First-principles data

DFT (PBEsol) run on AgCrS2 [R3m], (11-20) surface, 3.5 Å film finished: workfunction = 4.8 eV
DFT-LDA run on tetragonal FeSe [P4/nmm, no. 129], 2D form, 2 layers (remark: doubtful) finished: workfunction = 4.6 eV; vs experiment: FeSe (P4/nmm): work function 5.05 eV (on the (001) face, by laser photoemission, on a cleaved crystal)
DFT-LDA run on Sn2Ge2H, 2D form finished: workfunction = 4.4 eV
PBE+D3(BJ) run on monoclinic MgCuClBr3 [Cm, no. 8], 2D form, 1 layer (remark: doubtful) finished: workfunction = 6.4 eV
DFT (PBEsol) run on trigonal SrMg2CO(11-20) surface [P3m1, no. 156], 7.5 Å film finished: workfunction = 2.9 eV
DFT (PBE) run on hexagonal TiNbAlC(11-20) surface [P-6m2, no. 187], 7.6 Å film finished: workfunction = 3.4 eV
PW91 run on hexagonal NaMo3Se3(0001) surface [P63/m, no. 176], 6.7 Å film finished: workfunction = 4.0 eV
revPBE run on hexagonal WCu5(10-10) surface [P6322, no. 182], 3.9 Å film finished: workfunction = 3.8 eV
rVV10 run on cubic TlBi(110) surface [F-43m, no. 216], 19.4 Å film finished: workfunction = 4.3 eV
DFT-LDA run on cubic VFeSb(110) surface [F-43m, no. 216], 6.1 Å film finished: workfunction = 4.6 eV
optB88-vdW run on HfTaC2 [P4/mmm], (110) surface, 9.0 Å film finished: workfunction = 3.7 eV
DFT (PBEsol) run on rhombohedral ordered Hf0.5Ti0.5C(10-10) surface [R-3m, no. 166], 5.5 Å film finished: workfunction = 4.0 eV
PBE+rVV10L run on YB2, thin film exposing the (11-20) face, about 12 Å thick finished: workfunction = 3.0 eV
r2SCAN meta-GGA run on trigonal SrMn2P2(11-20) surface [P-3m1, no. 164], 7.5 Å film (remark: doubtful) finished: workfunction = 3.1 eV
DFT (PBE) run on FeSi-type OsSi(001) surface [P213, no. 198], 4.8 Å film finished: workfunction = 5.0 eV
DFT (PBE) run on Co2GeSi [P21], (001) surface, 9.0 Å film finished: workfunction = 4.5 eV
DFT (PBE) run on tetragonal Fe2CoNi(100) surface [I-4m2, no. 119], 7.0 Å film finished: workfunction = 4.4 eV
DFT (PBE) run on C49 ZrSi2(001) surface, 9.2 Å film finished: workfunction = 4.3 eV; vs experiment: ZrSi2 (Cmcm): work function 3.9 eV (approximate mid-value of reported values)
DFT (PBEsol) run on TiTaSi4 [Amm2], (010) surface, 7.1 Å film finished: workfunction = 4.7 eV
DFT (PBEsol) run on tetragonal WCu(110) surface [P4/mmm, no. 123], 14.9 Å film finished: workfunction = 4.5 eV
DFT-LDA run on rhombohedral GeGa2Te4 [R3m, no. 160], 2D form, 2 layers (remark: doubtful) finished: workfunction = 5.0 eV
DFT-LDA run on rhombohedral NiCu3(11-20) surface [R-3m, no. 166], 4.9 Å film finished: workfunction = 4.8 eV
HSE06 hybrid DFT run on arsenopyrite-type RuSbTe(001) surface, 12.1 Å film finished: workfunction = 4.9 eV
r2SCAN meta-GGA run on TaN, thin film exposing the (11-20) face, about 7 Å thick finished: workfunction = 4.6 eV
DFT (PBEsol) run on monoclinic ordered W0.5Mo0.5Si2(100) surface [C2/m, no. 12], 7.8 Å film finished: workfunction = 4.5 eV
DFT (PBEsol) run on ordered Ga0.5Al0.5Te, neutral Ga antisite on the Te site (next to 3 Ga) in a sheet, under -0.8% of biaxial strain in its plane, 36-atom cell (remark: doubtful) finished: workfunction = 4.6 eV
DFT (PBEsol) run on bct Sn(100) surface [I4/mmm, no. 139], 6.0 Å film finished: workfunction = 4.0 eV; vs experiment: Sn (I41/amd): work function 4.4 eV ((100) face)
DFT (PBE) run on orthorhombic Ti2CrSi6(001) surface [C222, no. 21], 12.9 Å film (remark: doubtful) finished: workfunction = 3.6 eV
DFT-LDA run on tetragonal FePtGa2(110) surface [P4/mmm, no. 123], 10.5 Å film (remark: doubtful) finished: workfunction = 5.2 eV
DFT (PBE) run on trigonal VMoAs2(10-10) surface [P-3m1, no. 164], 11.4 Å film finished: workfunction = 4.7 eV
RPBE run on alpha-Zr(0001) surface [P63/mmc, no. 194], 12.8 Å film finished: workfunction = 4.1 eV; vs experiment: Zr (P63/mmc): work function 3.9 eV (thermionic emission)
DFT (PBEsol) run on Heusler TiFe2Sn [Fm-3m], (110) surface, 8.4 Å film (remark: doubtful) finished: workfunction = 4.4 eV